Calculated properties

The Si$_\text{i}^{0}$ defect in IrPdSi$_{4}$Ti$_{2}$ (space group Pm, No. 6) (32-atom simulation cell, with respect to the elemental phases) was studied in r²SCAN, where its defect formation enthalpy ΔH$_{f}$ equals 1.41 eV.

Within HSE, B$_{2}$PSb (space group P$\bar{4}$m2, No. 115) is found to have a computed energy band gap of 1.29 eV.

Within r2SCAN+D3(BJ), the Sn$_\text{Se}^{0}$ defect (next to 3 Sn) in S$_{2}$Se$_{2}$SnZr (space group P3m1, No. 156) (supercell of 24 atoms) is found to have a mean outward NN displacement Δr around the defect of 0.046 Å and a maximum host-atom displacement Δr$_{max}$ of 0.122 Å.

ordered InAs$_{0.75}$P$_{0.25}$ (space group P$\bar{4}$3m, No. 215) was studied in GGA-PBE, where its formation enthalpy equals -0.24 eV per atom.

MgPbSeTe (space group R3m) was studied in GGA-PBE, where its formation enthalpy equals -0.72 eV per atom.

the trigonal O$_{2}$SY$_{2}$ (11$\bar{2}$0) surface (7.5 Å thick layer) was studied in vdW-DF-cx, where its ionization energy equals 4.32 eV.

Co$_{2}$HfSc (space group Fm$\bar{3}$m, No. 225) was studied in GGA-PBE, where its formation enthalpy equals -0.41 eV per atom.

Within LDA, orthorhombic GeSe is found to have a cell volume per atom of 21.8 Å³/atom. In experiments on it, the volume is 22.91 Å³/atom (diffraction).